crystal  symmetry  system  observed  method  remark  result
GaAlSe3  R3c  -  -  TASK  -  conduction-band effective mass 0.13 m₀
AlGaBaTe4  P4/nbm  -  -  rev-vdW-DF2  doubtful: it includes the strain energy of another functional's geometry  ΔH_f -0.84 eV per atom
Zn3TiSc2 (110)  P4/mmm  9.1 Å film  -  HSEsol  -  theoretical band gap 0.00 eV
Sr2SnO4 (strontium orthostannate)  Cmce  substitutional sodium on the strontium site (Na_Sr), 1 in 8  -  r²SCAN+D3(BJ)  -  net spin magnetization integrated over the cell 0.999 μ_B; largest local spin magnetic moment μ_spin 0.282 μ_B
YVO4 (yttrium orthovanadate)  I41/amd  substitutional tungsten on the yttrium site (W_Y), 1 in 6  -  vdW-DF-cx  doubtful: the moment doesn't fit the electron count, so bands are partly filled on this k-mesh  net spin magnetization integrated over the cell 0.721 μ_B; largest local spin magnetic moment μ_spin 0.312 μ_B
ZnAuMg6 (100)  I4/mmm  11.4 Å film  -  DFT-PBEsol  -  average DOS within approximately ±0.2 eV of the Fermi level 0.425 states/eV per atom
beta-cobalt (111)  -  14.0 Å film  bulk Co (A1, Fm-3m): band gap 0 eV (metallic, no gap)  DFT-r2SCAN  -  theoretical band gap 0.00 eV
Ti2HfSiO8 (010)  Cmm2  9.7 Å film  -  HISS+SOC  -  E_vac − E_CBM 5.15 eV
Sn4Cu6Pd5Co  Fmmm  -  -  PET-OMat-S (machine-learned potential)  -  B_0 124 GPa
Al2MgSe4  I-42m  -  -  DFT-PBEsol  -  ΔH_f -0.93 eV per atom
ZrTi2Co2Si3  Cmcm  -  -  MACE-MPA-0 (machine-learned potential)  -  volume per atom 14.3 Å³ per atom
Au3Sn4  C2/m  (100) surface, 7.5 Å film  -  vdW-DF3-opt2  -  average DOS within approximately ±0.2 eV of the Fermi level 0.520 states/eV per atom
SnNiPdZr (110)  F-43m  6.8 Å film  -  vdW-DF3-opt2  -  average DOS within approximately ±0.2 eV of the Fermi level 0.850 states/eV per atom
As (arsenic)  P-3m1  nanosheet, 2 layers  -  r²SCAN+D4  -  E_vac − E_CBM 4.08 eV
GeO (germanium monoxide)  -  nanosheet  -  DFT-PBEsol  -  E_vac − E_CBM 3.03 eV
Hf2MnIr  P4/mmm  (110) surface, 9.0 Å film  -  DFT-r2SCAN  -  work function φ 4.17 eV
Au4Ca3Ge2  C2/m  neutral vacancy on the germanium sublattice (V_Ge), 36-atom cell  -  DFT-HSE06  -  average DOS within approximately ±0.4 eV of the Fermi level 0.359 states/eV per atom
Al3GaIn2Sb6  Pmm2  neutral vacancy on the indium sublattice (V_In), 48-atom cell  -  DFT-r2SCAN  -  mean radial shift ⟨Δr⟩ of the defect's first neighbours (negative if inward) -0.368 Å; maximum host-atom displacement 0.423 Å
Ti4Hf3N7  R3m  -  -  r²SCAN+SOC  -  average DOS within approximately ±0.4 eV of the Fermi level 0.377 states/eV per atom
RuCs4O4  C2/m  -  -  BEEF-vdW  -  theoretical band gap 0.38 eV
Co2Ba2SiGe  Imma  -  -  DFT-PBEsol  -  ρ_calc 5.393 g/cc; ⟨d_NN⟩ 2.588 Å; lattice constant a 5.577 Å; b-axis length 5.581 Å; length of lattice vector c 19.52 Å; Si–neighbour distance averaged over the 4 closest atoms 2.243 Å
Cs3ReO4  Imm2  As substituting for O (5-fold site), 25% As  -  rev-vdW-DF2  -  net spin magnetization integrated over the cell 1 μ_B; largest local spin magnetic moment μ_spin 0.569 μ_B
Al3Cu2Ru (110)  P4/mmm  12.8 Å film  -  HSE12s  -  average DOS within approximately ±0.2 eV of the Fermi level 0.252 states/eV per atom
BaRhBiO6  P312  neutral O interstitial, 27-atom cell, from the pure elements  -  DFT-PBEsol  -  energy of formation 0.53 eV
PdLaSiGe  Amm2  -  -  DFT-r2SCAN  -  ρ_calc 7.031 g/cc; ⟨d_NN⟩ 2.669 Å; lattice constant a 4.323 Å; b-axis length 4.384 Å; length of lattice vector c 17.25 Å; Ge–neighbour distance averaged over the 3 closest atoms 2.496 Å
Bi2Rh2Y  Pmmn  -  -  TM  -  average DOS within approximately ±0.2 eV of the Fermi level 0.610 states/eV per atom
AgCa2N (001)  Cmcm  14.6 Å film  -  DFT-r2SCAN  -  theoretical band gap 0.00 eV
Ge2S3Se  Cm  substitutional arsenic on the selenium site (As_Se), 1 in 6  -  PBEsol+D3(BJ)  -  theoretical widest band gap in the vicinity of the Fermi level 0.717 eV; theoretical highest occupied to lowest unoccupied eigenvalue gap 0.717 eV
CuY3SiS7  P63  substitutional selenium on the sulfur site (Se_S) (site 1 of 3), 1 in 28  -  DD-r²SCANH  -  theoretical widest band gap in the vicinity of the Fermi level 3.004 eV; theoretical highest occupied to lowest unoccupied eigenvalue gap 3.004 eV
Bi3Sb3S4Te5  P1  sheet, 1 layer  -  DFT (LDA)  -  theoretical smallest valence-to-conduction band gap at the same k-point 0.983 eV
ZrSe2 (zirconium diselenide)  P63mc  nanosheet, 1 layer  ZrSe2 (P-3m1): ionisation energy 6.12 eV (single crystal, (001) face, photoemission)  HSE12  -  VBM depth below vacuum 6.37 eV
Al10Ga2As7PSb4  Cm  -  -  PET-MAD-S 1.6 (machine-learned potential)  -  volume per atom 24.8 Å³ per atom